Calculated properties

When diantimony pentaselenide [No. 43] is calculated with GGA-PBEsol, the V/N is 30 A^3/atom.

When Al5InN6 [No. 156] (at 20 GPa) is calculated with CHGNet 0.3.0+D3(BJ) (machine-learned potential), the V/N is 10 A^3/atom.

When Co2FeMn [No. 10] (+1.2% biaxial strain in the (010) plane) is calculated with MEAM (force field), the V/N is 12 A^3/atom.

We ran PET-OMAD-S+D3(BJ) (machine-learned potential) on alpha-BeI2 [Ibam] and found that its V/N is 30 A^3/atom. When it is measured, the volume is 34.29 Å³/atom (diffraction).

We ran GGA-PBEsol on GePdPtSi [No. 6] and found that its V/N is 15 A^3/atom.

When barium triselenide [No. 113] is calculated with r²SCAN, the V/N is 29 A^3/atom. As measured, it has a volume of 28.15 Å³/atom (diffraction).

We ran DFT-LDA on 3R-tantalum disulphide and found that its V/N is 18 A^3/atom. Experimentally, TaS2 (Fmm2) has a volume of 35.06 Å³/atom (diffraction).

When CoO [I-4m2] is calculated with CHGNet 0.3.0 (machine-learned potential) (remark: doubtful), the V/N is 12 A^3/atom. Measurements on CoO (Fm-3m) find a volume of 9.71 Å³/atom (diffraction).

We ran GFN1-xTB (tight binding) on CHfN3Ti3 [No. 38] (+1.5% biaxial strain in the (100) plane) and found that its V/N is 10 A^3/atom.

When AlGaMgO4 [No. 160] is calculated with GGA-PBE, the V/N is 11 A^3/atom.

When Bi2GeS7Sb2 [No. 156] is calculated with rVV10, the V/N is 25 A^3/atom.

We ran GGA-PBEsol on Fe2Co3PtNi2 [Pmmm] and found that its V/N is 11 A^3/atom.